With r2SCAN+rVV10, we obtain for LiBi2O5(OH) (space group P1) a theoretical density of 6.93 g cm⁻³, an energy above the convex hull of competing phases of 115 meV per atom and a cohesive energy of 3.72 eV per atom.
With r2SCAN meta-GGA, we obtain for Na3CeBiO5 (space group C2/m) an E_f of -2.17 eV per atom.
With r2SCAN+U, we obtain for Fr2Rb2V3F10 (space group I4/mmm) a volume per atom of 16.9 Å³ per atom.
Calculations on MnHF (space group Pmn21) with r2SCAN meta-GGA yield a magnetic moment of 0.00 μB per atom.
With r2SCAN+rVV10, we obtain for tavorite lithium iron hydroxyphosphate a maximum on-site magnetic moment of 3.98 Bohr magnetons, a magnetisation μ0M of 0.00 T and an energy change from FM to the most stable non-FM ordering of -78 meV per magnetic atom.
With r2SCANh, we obtain for Li4Cu2Se3 (space group I4/mmm) a calculated Eg^dir of 2.43 eV, a theoretical density of 4.27 g cm⁻³ and an energy above the convex hull of competing phases of 29 meV per atom.
With r2SCAN+U+rVV10, we obtain for MnGaO3 (space group C2/m) a theoretical density of 5.24 g cm⁻³.
With r2SCAN+U+rVV10, we obtain for Sr4FeO5 (space group Pmmm) a maximum on-site magnetic moment of 3.30 Bohr magnetons, a magnetisation μ0M of 0.00 T and an energy change from FM to the most stable non-FM ordering of -119 meV per magnetic atom.
Calculations on HgFe2S4 (space group P-42m) with r2SCAN meta-GGA yield a theoretical density of 4.67 g cm⁻³, an energy above the convex hull of competing phases of 51 meV per atom and a cohesive energy of 3.49 eV per atom.
Calculations on IrTeCl (space group P21/m) with r2SCAN+D4 yield an E_f of -0.44 eV per atom.
With DFT (PBE), we obtain for sodium orthoantimonate (Na3SbO4) (space group P2/c) (spin-unpolarized) an E_f of -1.62 eV per atom. When Na3SbO4 (phase not stated) is measured, the formation enthalpy is -352 kcal/mol, or -1.91 eV/atom (298 K).
Calculations on NaLuHg2F6 (space group Cmcm) with HSE06 hybrid DFT yield a calculated Eg^dir of 2.79 eV.
Calculations on KTlO (space group C2/m) with rev-vdW-DF2 yield a theoretical density of 6.14 g cm⁻³ and an energy above the convex hull of competing phases of -79 meV per atom.
With r2SCAN+rVV10, we obtain for cesium tin bromide (CsSnBr3) (space group P21/c) a magnetic moment of 0.00 μB per atom.
Calculations on La3ZrSb2As3 (space group P63/mcm) with r2SCAN meta-GGA yield a theoretical density of 6.78 g cm⁻³, an energy above the convex hull of competing phases of 41 meV per atom, a cohesive energy of 4.88 eV per atom and a density of states at the Fermi level of 0.31 per eV per atom.
With HSEsol, we obtain for vacancy-ordered double perovskite rubidium hexachloroplatinate an E_f of -1.40 eV per atom. As measured, it has a formation enthalpy of -1245.6 kJ/mol (298 K).
With r2SCAN meta-GGA, we obtain for AgCd (space group P31m) a theoretical density of 9.76 g cm⁻³, an energy above the convex hull of competing phases of -7 meV per atom, a cohesive energy of 2.04 eV per atom and a density of states at the Fermi level of 0.22 per eV per atom.
With HSE06 hybrid DFT, we obtain for alpha-bismuth triborate (space group C2) a calculated electronic band gap of 5.11 eV. Experimentally, BiB3O6 (C2) has a band gap of 4.55 eV (single crystal).
With r2SCAN meta-GGA, we obtain for ZrPdB (space group F-43m) a magnetic moment of 0.00 μB per atom.
Calculations on Cu3TeS3Cl (space group R3m) with r2SCAN meta-GGA yield a volume per atom of 20.0 Å³ per atom. Experimentally, it has a volume of 20.25 Å³/atom (diffraction).
Calculations on LiNi2H3 (space group P-3m1) with r2SCAN meta-GGA yield a volume per atom of 6.5 Å³ per atom.
Calculations on NaCeTe2 (space group I41/amd) with r2SCAN meta-GGA yield a theoretical density of 5.13 g cm⁻³, an energy above the convex hull of competing phases of 16 meV per atom and a cohesive energy of 3.99 eV per atom.
Calculations on germanium phosphide (GeP) (space group I4mm) with r2SCAN+D4 yield an E_f of 0.10 eV per atom. As measured, GeP (C2/m) has a formation enthalpy of -21 kJ/mol (298.15 K).
Calculations on KWSbO6 (space group P4/nmm) with r2SCAN meta-GGA yield an E_f of -1.96 eV per atom.
With HSE06 hybrid DFT, we obtain for AgBiP2S6 (space group R3) a calculated electronic band gap of 2.65 eV. In the lab, AgBiP2S6 (P-1) shows a band gap of 1.7 eV (powder, 295 K, diffuse reflectance).
Calculations on CsNbI4Cl2 (space group C2) with HSEsol yield an E_f of -1.08 eV per atom.
With HSEsol, we obtain for Rb2CuP3S9 (space group P1) a volume per atom of 27.6 Å³ per atom.
Calculations on Sr4CaPtIn2 (space group Fmmm) with r2SCAN meta-GGA yield a magnetic moment of 0.00 μB per atom.
With r2SCAN meta-GGA, we obtain for Rb3NiO3 (space group Amm2) an E_f of -1.25 eV per atom.
Calculations on LiAlRe2O8 (space group Cmmm) with r2SCAN meta-GGA yield an E_f of -2.12 eV per atom.
Calculations on Y2ZrO5 (space group C2/c) with r2SCAN meta-GGA yield a theoretical density of 5.08 g cm⁻³ and a cohesive energy of 7.29 eV per atom.
With r2SCAN meta-GGA, we obtain for Cr2WMoO8 (space group P2) a theoretical density of 6.74 g cm⁻³, an energy above the convex hull of competing phases of 54 meV per atom and a cohesive energy of 5.88 eV per atom.